DFT results

| Crystal | Symmetry | System | Functional | Remark | Result | measured |
|---|---|---|---|---|---|---|
| rhombohedral CdInAsS | R3m, rhombohedral | - | PET-OMAD-S (machine-learned potential) | - | shear modulus (VRH average) 21.05 GPa; isotropic Young's modulus in the Voigt–Reuss–Hill (VRH) scheme 56.10 GPa; elastic stiffness constant C11 91.29 GPa; elastic stiffness constant C12 41.05 GPa; elastic stiffness constant C13 35.56 GPa; elastic stiffness constant C33 94.82 GPa | - |
| tetragonal Al2Se5 | I4/m, tetragonal | -1% uniaxial strain along [100] | SOGGA11-X | - | calculated Eg^dir 4.098 eV | - |
| tetragonal CuAl | P4/mmm, tetragonal | - | HSE06 | doubtful: this method may have relaxed the cell to another structure than the given one; without LO-TO splitting | highest-frequency Γ mode without LO–TO splitting 241 cm⁻¹ | - |
| tetragonal CoLi7 | I4/mmm, tetragonal | - | PBEsol | - | elastic stiffness constant C13 17.79 GPa; elastic stiffness constant C33 20.93 GPa; elastic stiffness constant C44 14.24 GPa; largest single-site spin moment (m_max) 1.443 μ_B; ν_VRH 0.316; polycrystalline longitudinal elastic wave velocity vl 4.714 km s⁻¹ | - |
| hexagonal CsNaTe | P-6m2, hexagonal | - | MS-B86bl | - | formation energy per atom -1.0 eV/atom | - |
| rhombohedral La2AgC | R-3m, rhombohedral | - | HSE06 | - | density of states within about 0.2 eV of the Fermi energy 0.632 states/eV per atom; ⟨vF⟩ 3.599 10⁵ m/s | - |
| PtSiGe | Pmn21 | - | r2SCAN | - | density of states within about 0.4 eV of the Fermi energy 0.343 states/eV per atom; highest zone-center phonon frequency of the computed cell 391.4 cm⁻¹; alloy formation enthalpy from the Pnnm parent compounds PtGe2 and PtSi2 -5.178 meV atom⁻¹ | - |
| epsilon-Au3In | - | - | PBEsol | without LO-TO splitting | highest-frequency Γ mode without LO–TO splitting 159 cm⁻¹ | - |
| cubic Pt4Al3GaGe4 | P-43m, cubic | - | PET-MAD-S 1.6 (machine-learned potential) | - | formation energy per atom -0.6 eV/atom | - |
| monoclinic SrMg4S2O3 | Cm, monoclinic | - | HSE06 | - | calculated energy gap 3.3 eV | - |
| rhombohedral In3Al2PSb4 | R3m, rhombohedral | +2% biaxial strain in the (0001) plane | GAM | - | cell volume per atom 34 Å³/atom | - |
| tetragonal Cu2GaAlTe4 | I-4, tetragonal | - | PBEsol | - | calculated Eg^dir 0.660 eV | Cu2GaAlTe4 (alloy, I-42d): band gap = 1.65 eV (film, optical absorption) |